When ScTi3O6 (space group C2) is calculated with r2SCAN+U, the magnetic moment is 0.0 μB/atom. We ran r2SCAN on monoclinic BaCrRuH6 (space group No. 9) and found that its magnetic moment is 0.0 μB/atom. When tetragonal NaAlO2 (space group No. 92) is calculated with r2SCAN+rVV10, the magnetic moment is 0.0 μB/atom. We ran HSE06 on monoclinic SrLaCrTcO6 (space group No. 4) and found that its magnetic moment is 0.0 μB/atom. We ran r2SCAN on hexagonal Co3Ga (space group No. 194) and found that its magnetic moment is 1.2 μB/atom. When monoclinic MgV2Se4 (space group No. 13) is calculated with r2SCAN+rVV10, the magnetic moment is 0.6 μB/atom. When monoclinic SrHf2O5 (space group No. 4) is calculated with r2SCAN, the magnetic moment is 0.0 μB/atom. We ran r2SCAN+rVV10 on monoclinic LaPtPO (space group No. 11) and found that its magnetic moment is 0.0 μB/atom. When monoclinic SrIr2O5 (space group No. 6) is calculated with r2SCAN (remark: the magnetic order is undecided), the magnetic moment is 0.0 μB/atom. We ran r2SCAN+U on monoclinic FeO (space group No. 15) and found that its magnetic moment is 0.0 μB/atom. We ran optB86b-vdW on monoclinic GeSe (space group No. 11) and found that its magnetic moment is 0.0 μB/atom. When θ-Al2O3 is calculated with r2SCAN+U, the magnetic moment is 0.0 μB/atom. When cotunnite-type PbF2 is calculated with r2SCAN, the magnetic moment is 0.0 μB/atom. We ran r2SCAN on orthorhombic SrMoC (space group No. 59) and found that its magnetic moment is 0.0 μB/atom. When LiMgP (space group P63mc) is calculated with r2SCAN, the magnetic moment is 0.0 μB/atom. When hexagonal CaCrSb (space group No. 189) is calculated with r2SCAN+rVV10, the magnetic moment is 0.0 μB/atom. When triclinic LaMnF6 (space group No. 2) is calculated with r2SCAN+U, the magnetic moment is 0.0 μB/atom. When monoclinic Fe2ZrS7 (space group No. 6) is calculated with r2SCAN+rVV10, the magnetic moment is 0.0 μB/atom. We ran rev-vdW-DF2 on orthorhombic NbOBr2F (space group No. 44) and found that its magnetic moment is 0.0 μB/atom. When monoclinic PdSi6 (space group No. 8) is calculated with r2SCAN, the magnetic moment is 0.0 μB/atom. We ran r2SCAN on tetragonal NaMgAs (space group No. 129) and found that its magnetic moment is 0.0 μB/atom. We ran PBEsol on V5B2As (space group I4/mcm) and found that its magnetic moment is 0.0 μB/atom. We ran r2SCAN on tetragonal MnNiAl2 (space group No. 123) and found that its magnetic moment is 0.7 μB/atom. Measurements on Ni0.5Mn0.5Al (alloy, Pm-3m) find a saturation moment per atom of 0.385 μB (4 K, vibrating sample magnetometry). We ran r2SCAN+rVV10 on trigonal Zn2InCrS5 (space group No. 156) and found that its magnetic moment is 0.0 μB/atom.